According to DFT-HSE06, HgSb₄S₈ (C2/c, monoclinic) (on the r2SCAN+rVV10 structure) has a calculated bandgap energy of 1.7 eV. Measurements on it find a band gap of 1.68 eV (powder, diffuse reflectance absorption edge).

According to OFR2, IrHo (Pm-3m, cubic) has a mean atomic volume of 19 Å^3/atom. When it is measured, the volume is 19.36 Å³/atom (diffraction).

According to DFT-HSE06, vacancy-ordered double perovskite cesium hexabromostannate (Fm-3m, cubic) has a unit-cell parameter a of 11.197 angstrom. When Cs2SnBr6 (Fm-3m) is measured, a = 10.79 Å (J1_1 (K2PtCl6 type), diffraction).

According to revPBE, BiCu3S3 (P212121) (remark: without LO-TO splitting) has a highest phonon wavenumber at q = 0 (without LO–TO splitting) of 314 cm-1. In the lab, BiCu3S3 (P212121) shows a highest zone-centre phonon of 331 cm⁻¹ (film, Raman).

At the DFT-HSE06 level, ilmenite FeTiO3 (R-3) shows a bulk modulus B of 186 GPa. Measurements on FeTiO3 (R-3) find a bulk modulus of 170 GPa (ilmenite, refined with K' = 8).

According to MS2, Cu₂PbO₂ (C2/c, monoclinic) has a formation energy of -0.6 eV atom⁻¹.

According to revPBE, KYTe₂O₆ (Pnma, orthorhombic) has a formation energy of -1.8 eV atom⁻¹.

According to r2SCAN+D4, chalcopyrite CuGaSe2 (I-42d) has a C33 of 99.4 GPa, a C44 of 44.5 GPa and a C66 of 45.0 GPa.

At the r2SCAN0 level, alpha-silver orthovanadate (on the r2SCAN structure) shows a calculated minimum direct band gap of 3.44 eV.

At the r2SCAN+D3 level, vanadium(III) chloride (R-3, rhombohedral) (remark: in its own antiferromagnetic order) shows a net spin moment of 0.0 μB per atom.

According to DFT-HSE06, Zr₅Ge₃ (P6₃/mcm, hexagonal) has a unit-cell parameter a of 8.042 angstrom and a unit-cell parameter c of 5.630 angstrom. As measured, Zr5Ge3 (P63/mcm) has a = 7.99 Å.

According to DFT-HSE06, Pd3P2S8 (P-3m1) has a calculated minimum direct band gap of 2.85 eV.

According to DFT-PBE, Ba₄Ge₃S₉Cl₂ (P6₃, hexagonal) has a formation energy of -1.4 eV atom⁻¹.

At the r2SCANh level, cubic calcium fluoride shows a polycrystalline shear modulus G of 44.9 GPa, an isotropic Young's modulus of 116 GPa, a Poisson coefficient ν in the isotropic approximation of 0.287, a C11 of 174 GPa, a C12 of 48.9 GPa and a C13 of 48.9 GPa. Experiment gives it a shear modulus of 42 GPa (cubic, polycrystal, 293 K), a Young's modulus of 101 GPa (single crystal, one of two crystal directions), a Poisson's ratio of 0.28 (fluorite), a C11 of 164.2 GPa (single crystal, 298 K) and a C12 of 46.6 GPa (fluorspar, single crystal, 298 K).

At the HSEsol level, Ba₄NaSb₃O₁₂ (Im-3m, cubic) shows a formation energy of -2.3 eV atom⁻¹.

At the HSEsol level, erbium orthoferrite (Pnma, orthorhombic) shows a unit-cell parameter a of 5.521 angstrom, a b of 7.502 angstrom and a unit-cell parameter c of 5.180 angstrom. In the lab, ErFeO3 (Pnma) shows a = 5.593, b = 7.602, c = 5.269 Å (295 K, powder XRD, on the paper's own axes).

At the DFT-PBE level, CoZr₂ (I4/mcm, tetragonal) shows a spin magnetic moment of Zr of 0.00 μB and a spin magnetic moment of Co of 0.00 μB.

According to SCAN, sodium sulfite (P-3, trigonal) has a unit-cell parameter a of 5.417 angstrom and a unit-cell parameter c of 5.999 angstrom. Measurements on it find a = 5.44, c = 6.13 Å (G3_2).

According to DFT-r2SCAN, EuLiPSe₄ (Ama2, orthorhombic) (remark: in its own antiferromagnetic order) has a net spin moment of 0.0 μB per atom.

At the r2SCAN+D4 level, potassium metaborate (R-3c, rhombohedral) shows a unit-cell parameter a of 12.737 angstrom and a unit-cell parameter c of 7.153 angstrom. As measured, it has a = 12.79, c = 7.33 Å.

According to AM05, dicalcium magnesium disilicate (P-42₁m, tetragonal) has a C33 of 143 GPa, a C44 of 19.3 GPa and a C66 of 59.1 GPa. As measured, it has a C33 of 151 GPa (295 K, piezoelectric resonance), a C44 of 30 GPa (295 K, piezoelectric resonance) and a C66 of 54 GPa (295 K, piezoelectric resonance).

At the r2SCAN+rVV10 level, corundum-type titanium(III) oxide (R-3c, rhombohedral) shows a unit-cell parameter a of 5.085 angstrom and a unit-cell parameter c of 13.723 angstrom. As measured, Ti2O3 (R-3c) has a = 5.155, c = 13.61 Å (corundum).

At the DFT-PBE level, alpha-scandium shows a vL of 5.67 km s⁻¹, a shear sound velocity of 3.25 km s⁻¹ and a Debye temperature θD of 369 K. In the lab, it shows a longitudinal speed of sound of 5.57 km/s (polycrystal, transducer transit time), a transverse speed of sound of 3.07 km/s and a Debye temperature of 360 K (hcp).

At the DFT-HSE06 level, B2 PtSc shows a unit-cell parameter a of 3.287 angstrom. Experiment gives it a = 3.27 Å (CsCl type).

According to BEEF-vdW, Tb₂Ba₃P₄S₁₆ (Pbcn, orthorhombic) has a unit-cell parameter a of 19.521 angstrom, a b of 10.466 angstrom and a unit-cell parameter c of 12.860 angstrom. As measured, it has a = 19.113, b = 10.261, c = 12.616 Å (293 K, diffraction, on the paper's own axes).

At the HSE06, corrected for spin-orbit coupling level, tetragonal tin monoxide shows a calculated minimum direct band gap of 2.66 eV. As measured, it has a smallest direct gap of 2.5 eV.

At the HSE06+D3 level, potassium disilicate (Cc, monoclinic) shows a calculated minimum direct band gap of 6.32 eV.

According to MS2, beryllium aluminum silicate (P6/mcc, hexagonal) has a polycrystalline shear modulus G of 77.5 GPa, an isotropic Young's modulus of 204 GPa, a Poisson coefficient ν in the isotropic approximation of 0.316, a C11 of 309 GPa, a C12 of 132 GPa and a C13 of 124 GPa. In experiments on it, the shear modulus is 79.2 GPa (beryl, 298 K, isotropic average), the Poisson's ratio is 0.309 (beryl, single crystal, 298 K, sample of density 2.698 g/cm3, Hill average from single-crystal elastic constants, ultrasonic pulse), the C11 is 297.1 GPa (beryl, single crystal, 298 K, sea-green natural crystal), the C12 is 123.8 GPa (beryl, single crystal, 298 K) and the C13 is 118.5 GPa (hexagonal, single crystal, 298 K).

At the BLYP level, Ru2VGe (Fm-3m) shows a formation energy of -0.2 eV atom⁻¹.

At the revPBE level, α-lithium nitride shows a mean atomic volume of 11 Å^3/atom. Measurements on it find a volume of 11.36 Å³/atom (diffraction).

At the r2SCAN+D3 level, L21 GaTiNi₂ shows a unit-cell parameter a of 5.800 angstrom. When GaTiNi2 (Fm-3m) is measured, a = 5.88 Å (diffraction).

According to SCAN, In₃La (Pm-3m, cubic) has a unit-cell parameter a of 4.753 angstrom. In the lab, In3La (Pm-3m) shows a = 4.739 Å.